DFT results

## orthorhombic Co$_3$Fe [#25], (001) plane strained biaxially by -1%
TPSS results
magnetic moment per atom: 1.79 μB/atom

## rhombohedral CrAgTe$_2$ [#160], (0001) plane strained biaxially by +2%
DFT (PBE) results
volume per atom: 27.1 Å³/atom

## Sn2S3Se [P3m1]
rev-vdW-DF2 results
cell parameter a: 3.729 angstrom
c-axis lattice parameter: 11.91 angstrom
ρ$_{calc}$: 4.777 g/cc
average nearest-neighbor distance: 2.624 angstrom

## MgZn2O3 [P63mc]
DFT (PBEsol) results
volume per atom: 11.9 Å³/atom

## rhombohedral Zn$_4$MgS$_5$ [#160], under 16 GPa
PET-MAD-S 1.6 (machine-learned potential) results
volume per atom: 17.2 Å³/atom

## trigonal Cu$_3$CdS$_2$Se$_2$ [#156], under 8 GPa
DFT (PBE) results
calculated E$_{gap}$: 0.00 eV

## cubic aluminum trifluoride
DFT (PBE) results
calculated E$_g$^dir: 8.149 eV
lab value: AlF3 (R-3c): band gap = 11.0 eV (approximate value)

## rhombohedral Zn$_4$CdAu$_2$Pt [#166]
DFT (PBEsol) results
volume per atom: 15.4 Å³/atom

## ReMoS$_4$, ultrathin sheet
LDA (VWN) results
electronic DOS in a window of about ±0.2 eV centered on the Fermi energy: 0.553 states/eV per atom

## tetragonal Ni$_6$PdFe [#123]
DFT-LDA results
magnetic moment per atom: 0.83 μB/atom

## cubic MoCaSr$_2$O$_6$ [#225], under 1.5 GPa
PBE0@PBE results
calculated E$_g$^dir: 4.631 eV
lab value: MoCaSr2O6 (P21/c) at ambient pressure: optical gap = 2.7 eV (at room temperature, from the onset of optical absorption)

## Bi2AlFeO6 [Amm2]
MACE-MPA-0 (machine-learned potential) results
lowest zone-center optical phonon frequency (negative if imaginary): 61.66 cm⁻¹

## tetragonal Sn$_3$PbBa$_2$O$_9$ [#123]
DFT-LDA results
electron effective mass: 0.18 m_e

## GeS [F-43m]
PET-MAD-S 1.6 (machine-learned potential) results
energy relative to the rock-salt phase: 272.4 meV atom⁻¹

## tetragonal VTaO$_5$ [#107]
SevenNet-l3i5 (machine-learned potential) results
volume per atom: 17.6 Å³/atom
lab value: VTaO5 (Pnma): volume = 16.19 Å³/atom (diffraction)

## hexagonal SnGe [#186], uniaxial strain ∥ [0001]: -1.2%
GFN1-xTB (tight binding) results
volume per atom: 28.1 Å³/atom

## Nb2TiVO8 [Pmmm], +3% biaxial strain in the (001) plane, other dimensions held
MACE-MPA-0 (machine-learned potential) results
E(ε) − E(0): 27.49 meV atom⁻¹
average in-plane stress (σ$_{xx}$ + σ$_{yy}$)/2 (tensile > 0): 11.72 GPa

## InSbSe4 [Cmmm]
MACE-MPA-0 (machine-learned potential) results
volume per atom: 28.7 Å³/atom

## monoclinic Ti$_8$CN$_3$ [#10], uniaxial strain ∥ [010]: +3%
GFN1-xTB (tight binding) results
remark: doubtful: it relaxed to a cell whose proportions differ from the given one's by over 8%
volume per atom: 12.5 Å³/atom

## CuAu-ordered GaInSb$_2$ [#115], uniaxial strain ∥ [100]: -2.4%
MACE-MPA-0 (machine-learned potential) results
lowest zone-center optical phonon frequency (negative if imaginary): 46.68 cm⁻¹

## monoclinic GaInS$_3$ [#12], (100) plane strained biaxially by -1%
PET-OMat-S (machine-learned potential) results
volume per atom: 22.9 Å³/atom

## tetragonal barium indium tantalate [#123]
DFT (PBE) results
remark: doubtful: it includes the strain energy of another functional's geometry
formation energy from the elements: -2.78 eV atom⁻¹

## Ga4Al2P3As3 [P3m1], -0.5% uniaxial strain along [11-20]
r2SCAN meta-GGA results
reciprocal of the direction-averaged inverse hole effective mass: 0.268 m_e
E(ε) − E(0): 0.248 meV atom⁻¹
longitudinal stress in uniaxial tension (+) or compression (−): -0.677 GPa

## SrPbSn2O6 [P4/mmm]
DFT (PBEsol) results
calculated E$_{gap}$: 0.95 eV

## cubic Al$_{12}$Mo [#204], +0.75% shear deformation between [110] and [001]
DFT (PBE) results
electronic DOS in a window of about ±0.4 eV centered on the Fermi energy: 0.317 states/eV per atom

## monoclinic Nb$_2$SrC$_2$ [#10]
r2SCAN meta-GGA results
formation energy from the elements: -0.03 eV atom⁻¹

## tetragonal Al$_7$Ni [#139], (001) plane strained biaxially by +1.2%
DFT (PBE) results
electronic DOS in a window of about ±0.2 eV centered on the Fermi energy: 0.322 states/eV per atom

## tetragonal AlBiTi$_2$O$_6$ [#123], under 10 GPa
DFT (PBE) results
electronic DOS in a window of about ±0.2 eV centered on the Fermi energy: 0.087 states/eV per atom

## tetragonal Ni$_3$Co$_3$Cu$_2$ [#99]
DFT (PBE) results
formation energy from the elements: 0.09 eV atom⁻¹

## hexagonal titanium orthosilicate [#173]
SevenNet-0 (machine-learned potential) results
formation energy from the elements: -2.96 eV atom⁻¹

## B2NAs [P-6m2]
DFT-LDA results
formation energy from the elements: 0.55 eV atom⁻¹

## tetragonal Al$_2$Mo [#123]
r2SCAN meta-GGA results
electronic DOS in a window of about ±0.2 eV centered on the Fermi energy: 0.459 states/eV per atom
mean Fermi velocity ⟨v$_F$⟩: 4.435 10⁵ m/s